DFT results

Q: What does G0W0@r²SCAN give for Ac$_4$PoTe$_5$ (space group Pmc2$_1$, No. 26) (start: r²SCAN)?
A: The min. E$_g$^dir (G0W0, r2SCAN start) is 1.21 eV and the minimum direct gap minus fundamental gap from G0W0 on top of r2SCAN is 0.00 eV.

Q: What does G0W0@r²SCAN give for NaSiSe$_2$ (space group P2/c, No. 13) (start: r²SCAN)?
A: The min. E$_g$^dir (G0W0, r2SCAN start) is 3.47 eV and the minimum direct gap minus fundamental gap from G0W0 on top of r2SCAN is 0.00 eV.

Q: What does G0W0@r²SCAN give for Tl3InZr2O10 (space group P21/m) (start: r²SCAN)?
A: The min. E$_g$^dir (G0W0, r2SCAN start) is 1.84 eV and the minimum direct gap minus fundamental gap from G0W0 on top of r2SCAN is 0.00 eV.

Experiment gives LiGaO2 (Pna21) a band gap of 5.2 eV.
Q: What does G0W0@r²SCAN give for alpha-LiGaO$_2$ (space group R-3m, No. 166)?
A: The min. E$_g$^dir (G0W0, r2SCAN start) is 7.09 eV and the minimum direct gap minus fundamental gap from G0W0 on top of r2SCAN is 0.22 eV.

Task: estimate the G0W0@r²SCAN result for otavite (CdCO$_3$) (space group R-3c, No. 167).
Answer: min. E$_g$^dir (G0W0, r2SCAN start) 6.56 eV and minimum direct gap minus fundamental gap from G0W0 on top of r2SCAN 0.91 eV

As measured, Li2ZrO3 (C2/c) has a smallest direct gap of 5.5 eV (powder, UV-vis diffuse reflectance).
Q: What does G0W0@r²SCAN give for m-Li$_2$ZrO$_3$ (start: r²SCAN)?
A: The min. E$_g$^dir (G0W0, r2SCAN start) is 6.33 eV and the minimum direct gap minus fundamental gap from G0W0 on top of r2SCAN is 0.02 eV.

Task: estimate the G0W0@r²SCAN result for LiVO(P$_2$O$_7$) (space group P2$_1$/c, No. 14).
Answer: min. E$_g$^dir (G0W0, r2SCAN start) 4.24 eV and minimum direct gap minus fundamental gap from G0W0 on top of r2SCAN 0.05 eV

Q: What does G0W0@r²SCAN give for Cs$_2$LiGaAs$_2$ (space group Ibam, No. 72) (start: r²SCAN)?
A: The min. E$_g$^dir (G0W0, r2SCAN start) is 2.15 eV and the minimum direct gap minus fundamental gap from G0W0 on top of r2SCAN is 0.08 eV.

Task: estimate the G0W0@r²SCAN result for MgZnSi2N4 (space group Pc) (start: r²SCAN).
Answer: min. E$_g$^dir (G0W0, r2SCAN start) 6.03 eV and minimum direct gap minus fundamental gap from G0W0 on top of r2SCAN 0.54 eV

Q: What does G0W0@r²SCAN give for Ca$_{10}$(AsO$_4$)$_6$(O$_2$) (space group P-3, No. 147) (start: r²SCAN)?
A: The min. E$_g$^dir (G0W0, r2SCAN start) is 5.75 eV and the minimum direct gap minus fundamental gap from G0W0 on top of r2SCAN is 0.00 eV.

Q: What does G0W0@r²SCAN give for Na$_3$GaP$_2$ (space group Ibam, No. 72)?
A: The min. E$_g$^dir (G0W0, r2SCAN start) is 2.29 eV and the minimum direct gap minus fundamental gap from G0W0 on top of r2SCAN is 0.11 eV.

Q: What does G0W0@r²SCAN give for K2PtSiTe4 (space group I4/mcm) (start: r²SCAN)?
A: The min. E$_g$^dir (G0W0, r2SCAN start) is 2.43 eV and the minimum direct gap minus fundamental gap from G0W0 on top of r2SCAN is 0.30 eV.

Task: estimate the G0W0@r²SCAN result for Cs$_2$GaTaSe$_4$S (space group C2, No. 5) (start: r²SCAN).
Answer: min. E$_g$^dir (G0W0, r2SCAN start) 1.41 eV and minimum direct gap minus fundamental gap from G0W0 on top of r2SCAN 0.00 eV

Task: estimate the G0W0@r²SCAN result for Na$_3$AlTe$_3$ (space group Cmce, No. 64) (start: r²SCAN).
Answer: min. E$_g$^dir (G0W0, r2SCAN start) 4.05 eV and minimum direct gap minus fundamental gap from G0W0 on top of r2SCAN 0.00 eV

Q: What does G0W0@r²SCAN give for K$_5$Mo$_4$AsO$_{16}$ (space group P-1, No. 2) (start: r²SCAN)?
A: The min. E$_g$^dir (G0W0, r2SCAN start) is 5.78 eV and the minimum direct gap minus fundamental gap from G0W0 on top of r2SCAN is 0.01 eV.

Q: What does G0W0@r²SCAN give for Ge4Se3S (space group R-3m) (start: r²SCAN)?
A: The min. E$_g$^dir (G0W0, r2SCAN start) is 0.48 eV and the minimum direct gap minus fundamental gap from G0W0 on top of r2SCAN is 0.02 eV.

Q: What does G0W0@r²SCAN give for Tb2S3 (space group Pnma) (remark: 4f levels left out)?
A: The min. E$_g$^dir (G0W0, r2SCAN start) is 1.74 eV and the minimum direct gap minus fundamental gap from G0W0 on top of r2SCAN is 0.00 eV.